Task: estimate the PET-OMAD-S (machine-learned potential) result for Nb₃VC₃Si (P3m1) (-1% uniaxial strain along [1-100]).
Answer: volume 11.7 Å^3/atom

Q: What does DFT (r2SCAN) give for Cu₂In₂S₃Se (C2) (+0.5% uniaxial strain along [010])?
A: The volume is 22.0 Å^3/atom.

Q: What does PBEsol+D3(BJ) give for SnSiO₄ (Cmmm) (+0.75% biaxial strain in the (001) plane)?
A: The volume is 10.1 Å^3/atom.

Q: What does DFT (PBE) give for Mg₄CrZn₉ intermetallic (C2/m)?
A: The volume is 17.2 Å^3/atom.

Q: What does PET-OMat-S (machine-learned potential) give for InGaSb₂ (indium gallium antimonide) (Cm) (Cm order with 39% unlike pairs)?
A: The volume is 33.2 Å^3/atom.

Task: estimate the PET-OMat-S (machine-learned potential) result for MoN (molybdenum nitride) (P6₃mc).
Answer: volume 11.8 Å^3/atom

Q: What does DFT (r2SCAN) give for PbCd₂SeTe₂ (Imm2) (at 6 GPa)?
A: The volume is 32.5 Å^3/atom.

Task: estimate the DFT (LDA) result for Y₂GaAlN₄ (yttrium gallium aluminum nitride) (Pmm2).
Answer: volume 13.2 Å^3/atom

Task: estimate the DFT (r2SCAN) result for CuAu-I-type Ga₂SbAs.
Answer: volume 25.7 Å^3/atom

Q: What does MACE-MPA-0 (machine-learned potential) give for PdTiGe₂ (palladium titanium germanide) (Pmm2) (remark: doubtful: it relaxed to a cell whose proportions differ from the given one's by over 8%)?
A: The volume is 16.3 Å^3/atom.

Task: estimate the DFT (LDA) result for hcp Ag (P63/mmc) (-0.5% uniaxial strain along [0001]).
Answer: volume 16.3 Å^3/atom
As measured, unstrained Ag (P63/mmc) has a volume of 17.81 Å³/atom (diffraction).

Q: What does PBE+U give for Li₄Cr₂O₅ (lithium chromium oxide) (Fddd)?
A: The volume is 10.1 Å^3/atom.

Q: What does DFT (r2SCAN) give for Zn2SiO4 (I-42d)?
A: The volume is 11.3 Å^3/atom.
As measured, Zn2SiO4 (R-3) has a volume of 12.52 Å³/atom (diffraction).

Task: estimate the PET-MAD-S 1.6 (machine-learned potential) result for HfTi₃O₈ (hafnium titanium oxide) (Immm) (+2.4% biaxial strain in the (001) plane).
Answer: volume 11.4 Å^3/atom

Q: What does DFT (PBE) give for ferroelectric LiTaO₃?
A: The volume is 10.8 Å^3/atom.
Experiment gives it a volume of 10.56 Å³/atom (diffraction).

Task: estimate the MACE-MPA-0 (machine-learned potential) result for Hf₂IrNi intermetallic (P4/mmm).
Answer: volume 17.0 Å^3/atom